{"compound": "BeGeBi2", "space_group": "P3m1, No. 156", "method": "DFT-PBEsol", "volume [Å³/atom]": 27.5}
{"compound": "fluorite-type CuAl2", "space_group": "Fm-3m", "measured": "CuAl2 (I4/mcm): volume = 14.96 Å³/atom (diffraction)", "method": "PW91", "volume [Å³/atom]": 16.2}
{"compound": "Pt5La", "space_group": "P6/mmm, No. 191", "measured": "volume = 18.42 Å³/atom (diffraction)", "method": "PET-OMat-S (machine-learned potential)", "volume [Å³/atom]": 19.0}
{"compound": "AlIn4P5", "space_group": "R3m, No. 160", "method": "GFN1-xTB (tight binding)", "volume [Å³/atom]": 25.4}
{"compound": "AuAg2", "space_group": "P6_3/mmc, No. 194", "system": "at 6 GPa", "method": "SevenNet-l3i5 (machine-learned potential)", "volume [Å³/atom]": 17.5}
{"compound": "NbSc2SrO6", "space_group": "P4/mmm, No. 123", "system": "at 3 GPa", "method": "DFT-PBEsol", "volume [Å³/atom]": 12.1}
{"compound": "ZrSiO4", "space_group": "Cmmm", "system": "at 6 GPa", "measured": "ZrSiO4 (I41/amd) at ambient pressure: volume = 10.90 Å³/atom (diffraction)", "method": "SevenNet-0 (machine-learned potential)", "volume [Å³/atom]": 10.3}
{"compound": "Al2GaInN4", "space_group": "P1, No. 1", "method": "DFT-PBEsol", "volume [Å³/atom]": 11.8}
{"compound": "CoNb4S8", "space_group": "P6_3/mmc, No. 194", "method": "MACE-MPA-0 (machine-learned potential)", "volume [Å³/atom]": 17.7}
{"compound": "GeSi4C5", "space_group": "R3m, No. 160", "system": "at 6 GPa", "method": "GFN1-xTB (tight binding)", "volume [Å³/atom]": 11.2}
{"compound": "rutile-type silicon dioxide", "system": "at 2 GPa", "measured": "SiO2 (P42/mnm) at ambient pressure: volume = 7.75 Å³/atom (diffraction)", "method": "DFT-PBEsol", "volume [Å³/atom]": 7.8}
{"compound": "Zn3SSe2", "space_group": "P3m1", "method": "DFT (LDA)", "volume [Å³/atom]": 20.8}
{"compound": "rock-salt GeSe", "space_group": "Fm-3m", "system": "at 1.5 GPa", "measured": "GeSe (Pnma) at ambient pressure: volume = 22.91 Å³/atom (diffraction)", "method": "PW91", "volume [Å³/atom]": 22.2}
{"compound": "Re3Nb", "space_group": "Cmmm, No. 65", "method": "DFT-PBEsol", "volume [Å³/atom]": 15.2}
{"compound": "β-disodium disulfide", "system": "-1.5% biaxial strain in the (11-20) plane", "measured": "unstrained NaS (R-3m): volume = 26.23 Å³/atom (diffraction)", "method": "DFT-PBEsol", "volume [Å³/atom]": 21.1}
{"compound": "D022 zirconium trialuminide", "space_group": "I4/mmm, No. 139", "method": "DFT-PBE", "volume [Å³/atom]": 17.7}
{"compound": "PbMgCa2Ge2", "space_group": "I-4, No. 82", "method": "DFT-PBEsol", "volume [Å³/atom]": 27.7}
{"compound": "CdSnSeTe", "space_group": "P4/mmm, No. 123", "method": "DFT (LDA)", "volume [Å³/atom]": 26.1}
{"compound": "SnGeO4", "space_group": "F-43m, No. 216", "method": "DFT (r2SCAN)", "volume [Å³/atom]": 24.6}
{"compound": "LuCN", "space_group": "C2/m, No. 12", "method": "MACE-MPA-0 (machine-learned potential)", "remark": "doubtful: it relaxed to a cell whose proportions differ from the given one's by over 8%", "volume [Å³/atom]": 13.2}
{"compound": "Zn4MgS5", "space_group": "R3m, No. 160", "system": "+1.5% biaxial strain in the (0001) plane", "method": "MACE-MPA-0 (machine-learned potential)", "volume [Å³/atom]": 21.3}
{"compound": "Sn2AlNi6", "space_group": "P-62m, No. 189", "method": "DFT-PBE", "volume [Å³/atom]": 13.6}
{"compound": "AlGaIn2As4", "space_group": "Pm, No. 6", "method": "DFT-PBE", "volume [Å³/atom]": 26.4}
{"compound": "InSc3YN5", "space_group": "Cm, No. 8", "method": "DFT-PBEsol", "volume [Å³/atom]": 12.1}